Simulation summary

MACE-MPA-0 (machine-learned potential) run on Ga₄Al₂SbAs₅ in P3m1, trigonal (remark: without LO-TO splitting) finished: highest phonon wavenumber at q = 0 (without LO–TO splitting) = 330 cm⁻¹
DFT (LDA) run on ordered Sn₀.₅Si₀.₅S₂ in P-4m2, tetragonal finished: directional harmonic mean hole mass ⟨1/mh*⟩⁻¹ = 1.101 m_0, Hill shear modulus = 19.32 GPa, VRH Young's modulus = 49.53 GPa, C11 = 148.9 GPa, C12 = 0.68 GPa
DFT (LDA) run on silica in Cm, monoclinic finished: computed VBM–CBM gap = 5.44 eV [measured: SiO2 (amorphous, fused silica): band gap = 9.0 eV (298 K)]
DFT-PBEsol run on α-molybdenum digermanide finished: density of states within about 0.4 eV of the Fermi energy = 0.144 states/eV per atom
DFT-PBEsol run on B1 aluminum nitride, (111) biaxial strain, ε = +1% (remark: without LO-TO splitting) finished: highest phonon wavenumber at q = 0 (without LO–TO splitting) = 445 cm⁻¹ [measured: AlN (F-43m): highest zone-centre phonon = 646 cm⁻¹ (film, infrared spectroscopic ellipsometry)]
PBE0 run on aluminum chloride in C2/m, monoclinic, uniaxial strain ∥ [010]: -0.5% finished: computed VBM–CBM gap = 7.33 eV
DFT-PBEsol run on ordered Sn₀.₁₂₅Si₀.₈₇₅ in R3, rhombohedral, (11-20) biaxial strain, ε = -4.5% finished: cell length c = 5.443 Å, ρ = 3.623 g cm⁻³, average nearest-neighbor distance = 2.349 Å, shortest center-to-vertex distance in the Si coordination polyhedron = 2.296 Å, largest Si–ligand distance in the first coordination shell = 2.580 Å, out-of-plane strain ε⊥ for the (11-20) orientation = 3.232 %
DFT-PBE run on bcc tantalum, +1.5% biaxial strain in (001), no Poisson relaxation finished: density of states within about 0.2 eV of the Fermi energy = 1.347 states/eV per atom, mean Fermi speed = 5.892 10⁵ m/s